Simulation summary

## InSe, doped with 10^17.35 cm⁻³ Cd, grown at 650 °C with anion share 0.6
VASP (PBEsol with hybrid band edges) results
log10 p (cm^-3): 0.6371
log10 of the compensating charge concentration in cm⁻³: 18.01
log₁₀(solubility/cm⁻³): 18.80
dopant chemical potential relative to saturation: -0.408 eV

## Si:B (N_B = 10^15.3 cm⁻³, T_growth = 1100 °C)
VASP (PBEsol with hybrid band edges) results
log10 p (cm^-3): 15.30
acceptor ionization energy E_A: 0.0274 eV
log10 of the compensating charge concentration in cm⁻³: 12.22
dopant chemical potential relative to saturation: -1.42 eV

## NbMg₂N₃ (space group Immm)
DFT-r2SCAN results
magnetic moment: 0.00 μ_B/atom

## GdCs₅O₄ (space group Cm)
DFT-r2SCAN results
remark: the magnetic order is undecided
maximum local moment m_max: 6.80 μ_B
magnetization: 0.28 T
energetic preference for ferromagnetism over the lowest-lying alternative ordering: 0.0 meV per magnetic atom

## AlMg₂Li₂P₃ (space group Imm2)
DFT-r2SCAN results
average volume per atom: 18.7 Å³/atom

## Mo₆TlSe₈ (space group R-3)
DFT-r2SCAN results
E_form: -0.60 eV per atom

## surface with Cl-Si-O-Si-F dimer units
VASP (PBE, half hole) results
2p core-level shift (CLS) of the right-hand silicon atom: 1.84 eV

## Nb5B8S2 (space group P-3m1), (0001) surface
DFT-r2SCAN results
γ_surf: 0.04 J m-2

## PaOSe (space group P4/nmm)
DFT-r2SCAN results
average volume per atom: 18.2 Å³/atom

## Pt₃Ru-covered Ru(0001) at P = 100 Pa and T = 250 °C
RPBE results
lowest exchange energy E_ex with the second layer: 0.90 eV
activation energy of the reaction between O and H atoms: 0.71 eV

## Bi₃DyO₆ (space group R-3)
DFT-r2SCAN results
E_form: -1.87 eV per atom

## HfRuP (space group P-62m), (21-31) surface
DFT-r2SCAN results
γ_surf: 2.00 J m-2

## AgSrSF (space group P4/nmm)
DFT-r2SCAN results
density: 5.43 g/cm3
formation energy with respect to competing phases: -16 meV per atom
atomization energy per atom: 4.39 eV per atom

## PbPdGe₇As (space group P3m1)
r2SCAN+rVV10 results
magnetic moment: 0.00 μ_B/atom

## Al2O3: α-Al2O3 with 1 C, 1 N and 1 H added, and 1 Al removed, in charge state −1, structure df060c
Our DFT code (PBEsol) results
energy difference ΔE with respect to the starting configuration: -8.43 eV

## In₃ScBa₂O₈ (space group P2₁/c)
r2SCAN+rVV10 results
E_form: -2.58 eV per atom

## BiCa₂I (space group P6₃/mmc)
DFT-HSE06 results
calculated minimum direct band gap: 1.63 eV

## Sn₂GaNi₂ (space group P-3m1)
DFT-r2SCAN results
average volume per atom: 16.8 Å³/atom

## LiSi₂As₃ (space group Cc)
DFT-HSE06 results
calculated minimum direct band gap: 1.45 eV

## Cu₂LiI₃ (space group Imm2), gap: HSE06, wavelength: 589, thickness: 500
an independent-particle absorption spectrum with spin-orbit coupling (PBE, with HSE06's shift) results
SOC-corrected Abbe value: 17.6

## PdS₆Cl₂ (space group P2₁/c)
an optimally tuned hybrid (PBE-based, with a spin-orbit correction) results
calculated smallest vertical gap minus fundamental gap at the optimally tuned hybrid level: 0.06 eV

## CuInSnS4 (space group Imma)
DFT-HSE06 results
calculated minimum direct band gap: 1.53 eV
experiment: CuInSnS4 (I-4): band gap = 1.4 eV (nanostructure, UV-vis absorption)

## GaRh₆LaGe₃ (space group P-6m2)
DFT-r2SCAN results
density: 10.00 g/cm3
formation energy with respect to competing phases: 14 meV per atom
atomization energy per atom: 5.39 eV per atom
electronic density of states at the Fermi level N(E_F): 0.41 per eV per atom

## Pd₆GdCa (space group Pmma)
DFT-r2SCAN results
average volume per atom: 17.3 Å³/atom

## SnHfGeO₆ (space group P312)
DFT-r2SCAN results
average volume per atom: 11.2 Å³/atom

## IrDyGe₂ (space group Immm)
DFT-r2SCAN results
E_form: -0.88 eV per atom

## SnNa₂O₂ (space group C2/m)
vdW-DF-cx results
average volume per atom: 16.6 Å³/atom

## CaLi₂SiO₄ (space group I-42m)
DFT-r2SCAN results
density: 2.97 g/cm3
formation energy with respect to competing phases: -19 meV per atom
atomization energy per atom: 5.57 eV per atom

## Ba2As (space group P-3m1), (10-12) surface
DFT-PBE results
γ_surf: 0.40 J m-2

## OsAc₂SiAs (space group P4/nmm)
DFT-r2SCAN results
average volume per atom: 27.5 Å³/atom

## BeOs₂ (211) (space group I4/mcm)
DFT-PBE results
work function: 5.06 eV

## GdRuP (space group P4/nmm)
DFT-r2SCAN results
magnetic moment: 0.00 μ_B/atom